DFT results

TaZrSi2 (space group R-3m), +2% biaxial strain in the (0001) plane, other dimensions held
functional: WC
remark: doubtful: it includes the strain energy of another functional's geometry
strain energy: 10.59 meV atom⁻¹

Ge9Si (space group I-4m2), +1.2% biaxial strain in the (001) plane
functional: PET-OMat-S (machine-learned potential)
strain energy: 2.287 meV atom⁻¹
average in-plane stress (tensile positive): 1.275 GPa

open-framework Si (Si24), -1.2% uniaxial strain along [010]
functional: Tersoff (force field)
mean atomic volume: 21.9 Å³ per atom
experiment: unstrained Si (Fd-3m): volume = 20.02 Å³/atom (298 K, diffraction)

Y$_4$FeGa$_6$Ge$_6$ (space group Im$\bar{3}$m)
functional: PBE
total magnetic moment per atom: 0.00 μB/atom

BAlN$_2$ (space group P$\bar{4}$m2)
functional: PBE
K$_0$: 258 GPa

Zn$_2$Cd$_4$SeTe$_5$ (space group Pmm2), +1.6% biaxial strain in the (010) plane
functional: LDA
hole conductivity effective mass (directional harmonic mean): 0.108 m_0

Ba$_2$NbTiO$_6$ (space group P4/mmm), +4.5% shear strain between [100] and [001]
functional: PBEsol
electronic density of states near the Fermi level (within about 0.2 eV): 0.217 states/eV per atom
strain energy: 8.363 meV atom⁻¹
σ$_{shear}$: 4.602 GPa

rhombohedral BiFeO3 (space group R3c), at 4.5 GPa
functional: HSE06
computed bandgap: 3.23 eV

Ba$_2$BiTaO$_6$ (space group P4/mmm), at 2.5 GPa
functional: PBEsol
electronic density of states near the Fermi level (within about 0.2 eV): 0.102 states/eV per atom

TaVO$_5$ (space group P2$_1$/m), -1.2% biaxial strain in the (001) plane
functional: PBE
hole conductivity effective mass (directional harmonic mean): 2.537 m_0
strain energy: 2.273 meV atom⁻¹
average in-plane stress (tensile positive): -2.400 GPa

InGaO$_3$ (space group Cm), -2.4% uniaxial strain along [010]
functional: r²SCAN
average electron effective mass: 0.21 m_0

Pt$_4$SeS$_7$, ultrathin sheet, +1% biaxial strain in its plane
functional: GFN1-xTB (tight binding)
computed bandgap: 1.34 eV

BaPb (space group Cmcm)
functional: PBE
electronic density of states near the Fermi level (within about 0.2 eV): 0.423 states/eV per atom
Fermi velocity averaged over the Fermi surface: 3.799 10⁵ m/s

FeCoB$_2$ (space group Pmn2$_1$)
functional: MS2
electronic density of states near the Fermi level (within about 0.2 eV): 0.407 states/eV per atom
electron spin polarization in an energy window around E$_F$: -37.96 %
maximum site-projected spin moment: 1.465 μ_B

TiNb$_2$MoN$_4$ (space group P3m1), +1% biaxial strain in the (11-20) plane, other dimensions held
functional: PBEsol
electronic density of states near the Fermi level (within about 0.2 eV): 0.376 states/eV per atom
strain energy: 5.499 meV atom⁻¹
average in-plane stress (tensile positive): 8.174 GPa

Sr$_2$TiSnO$_6$ (space group P4/mbm)
functional: PBE
remark: without LO-TO splitting
maximum zone-center phonon frequency (no LO-TO splitting): 749 cm⁻¹